{"compound": "monoclinic yttrium orthotantalate", "space_group": "C2/m", "method": "HSE06 hybrid DFT", "remark": "doubtful: it includes the strain energy of another functional's geometry", "heat of formation [eV per atom]": -3.38, "measured": "YTaO4 (M' monoclinic, P2/c): formation enthalpy -2067 kJ/mol (powder, 298 K, oxide melt solution calorimetry with literature oxide enthalpies)"}
{"compound": "monoclinic BAl3P2Sb2", "space_group": "Cm", "method": "HSE06 hybrid DFT", "remark": "doubtful", "computed bandgap energy [eV]": 0.27}
{"compound": "Zn3CdO2S2", "space_group": "C2", "method": "DFT (PBEsol)", "volume [Å^3/atom]": 16.1}
{"compound": "tetragonal Na2BaSrBi2", "space_group": "P-4m2", "method": "r2SCAN+D3(BJ)", "volume [Å^3/atom]": 40.2}